r²SCAN run on potassium dichloroargentate [P-3m1] finished: calculated band gap = 3.17 eV
r²SCAN+D4 run on GaIn4N3As2 [R3m] finished: calculated band gap = 0.00 eV
LDA run on ordered MoSe0.5Te1.5 [P3m1], biaxially strained by +1.5% in the (0001) plane finished: calculated band gap = 0.40 eV
r²SCAN+D3(BJ) run on PtZrS2Se2 [P3m1] finished: lowest optical phonon at the zone centre (negative if imaginary) = 29.40 cm⁻¹
GLLB-SC run on Pb2ZnSSe2 [Cm] finished: calculated smallest direct gap = 2.444 eV
PBE+D3(BJ) run on AlAuCl4 [C2/m] finished: density = 4.396 g/cm³, mean distance to the nearest neighbour = 2.397 Å, lattice constant a = 11.61 Å, lattice constant b = 3.455 Å, lattice constant c = 7.052 Å, β of the conventional cell = 102.4 °
RPBE run on STO [Imma], uniaxially strained by -1.5% along [100], zero transverse strain finished: energy relative to the unstrained cell = 2.688 meV/atom, uniaxial stress, positive in tension = -4.741 GPa
HSEsol run on zirconium silicate [Cmmm], P = 12 GPa finished: calculated band gap = 3.16 eV [measured: ZrSiO4 (body-centred tetragonal, I41/amd) at ambient pressure: band gap = 6.5 eV (approximate)]
non-SCC DFTB (tight binding) run on w-boron nitride [P63mc], under uniaxial strain of +3% in the [11-20] direction finished: calculated band gap = 8.10 eV [measured: unstrained BN (hexagonal, P63/mmc): band gap = 6.4 eV (approximate)]
r²SCAN run on Cu2FeSnS4 [I-42m] finished: largest spin moment on one atom = 3.334 μB
LAK run on CdFeO2 [P4/mmm], on the lattice of MgCdO2 finished: density of states within about 0.2 eV of the Fermi level = 0.846 states/eV per atom, mean Fermi velocity = 1.487 10⁵ m/s, spin polarisation near the Fermi level = -98.16 %, largest spin moment on one atom = 3.725 μB
RPBE run on SbB2As3 [Cmc21], P = 16 GPa finished: density of states within about 0.4 eV of the Fermi level = 0.175 states/eV per atom
PBEsol run on protactinium nitride [P63mc] finished: longitudinal speed of sound in a polycrystal = 4.170 km/s, transverse speed of sound in a polycrystal = 1.935 km/s, elastic Debye temperature = 248.5 K
LDA run on ordered SnS0.5Se0.5 [Pmn21], P = 4 GPa (remark: without LO-TO splitting) finished: top optical phonon = 255 cm⁻¹
PBEsol run on InScO3 [P63/mmc], biaxially strained by +1.5% in the (10-10) plane finished: energy relative to the unstrained cell = 3.557 meV/atom, mean in-plane stress, positive in tension = 3.154 GPa
PET-OMat-S (machine-learned potential) run on FeMnGe [P63/mmc], +4.5% shear, axes [1-100] and [0001] finished: energy relative to the unstrained cell = -10.66 meV/atom, shear stress = 1.672 GPa
LDA run on TiSiC2 [P3m1], biaxially strained by -2.4% in the (0001) plane finished: hole mass (harmonic mean over directions) = 0.536 m_e, energy relative to the unstrained cell = 13.48 meV/atom, mean in-plane stress, positive in tension = -8.325 GPa
vdW-DF-cx run on SnCdO2 [P4mm] (remark: doubtful: it relaxed to a cell whose proportions differ from the given one's by over 8%) finished: energy of formation = -1.17 eV per atom
PBE run on Al3PAs2 [P3m1] finished: density = 3.204 g/cm³, mean distance to the nearest neighbour = 2.431 Å, lattice constant a = 3.999 Å, lattice constant c = 9.798 Å, mean distance from the Al site to its 4 nearest neighbours = 2.449 Å
GW (G0W0 from PBEsol) run on Ge2CO2 [I-4m2] finished: calculated smallest direct gap = 2.845 eV
PBE run on Ga2Cu9Au [P3m1], biaxially strained by -1.6% in the (0001) plane finished: strain normal to the (0001) plane = 1.567 %
r²SCAN run on rhombohedral mercury finished: volume = 26.9 Å³ per atom [measured: volume = 23.35 Å³/atom (diffraction)]
rVV10 run on Mo3Nb2Hf3N8 [Pm], under uniaxial strain of -1.5% in the [100] direction finished: density of states within about 0.4 eV of the Fermi level = 0.374 states/eV per atom
r²SCAN run on Al3Cu2Rh [Fmm2], P = 10 GPa finished: volume = 12.9 Å³ per atom